Simulation summary

According to r2SCAN+rVV10, Ru2PrGe2 in I4/mmm, tetragonal has a volume of 18 Å³/atom.
According to r2SCAN, ZrY4N5 in I4/m, tetragonal has a volume of 14 Å³/atom.
According to r2SCAN, CaSrSi4 in I-4m2, tetragonal has a volume of 22 Å³/atom.
According to HSE06, ZnHgMg2Se4 in I-42m, tetragonal has a volume of 26 Å³/atom.
At the r2SCAN+rVV10 level, LiPtGe in P63/mmc shows a volume of 15 Å³/atom.
At the PBEsol level, GaRuHf in P-62m, hexagonal shows a volume of 16 Å³/atom.
At the r2SCAN level, AuPdSe4 in P2/m, monoclinic shows a volume of 23 Å³/atom.
At the r2SCAN level, GaAgGe2Se6 in Cc, monoclinic shows a volume of 27 Å³/atom.
According to r2SCAN, HgNiTh in Cmcm, orthorhombic has a volume of 22 Å³/atom.
According to r2SCAN, Zr4HfC4 in C2/m, monoclinic has a volume of 14 Å³/atom.
At the HSE06 level, In2SrAs2 in P6_3/mmc, hexagonal shows a volume of 28 Å³/atom.
According to HSE06, rock-salt MgSe has a volume of 20 Å³/atom.
At the r2SCAN0 level, alpha-CaF2 shows a volume of 13 Å³/atom. In the lab, it shows a volume of 13.50 Å³/atom (100 K, diffraction).
According to HSE06, Al4CO4 in Cmc2_1, orthorhombic has a volume of 12 Å³/atom. Experimentally, it has a volume of 12.46 Å³/atom (diffraction).
According to HSE06, AlGaSb2 in P-4m2, tetragonal has a volume of 29 Å³/atom.
At the PBE0 level, Bi2O5Te in Aem2, orthorhombic shows a volume of 17 Å³/atom. As measured, Bi2O5Te (Aem2) has a volume of 16.48 Å³/atom (diffraction).